Simulation summary

Within PET-OMat-S (machine-learned potential), NiFe (P4mm, tetragonal) (starting from the P4mm structure) is found to have a volume of 11.2 Å³ per atom. In experiments on NiFe (P4/mmm), the volume is 11.49 Å³/atom (diffraction).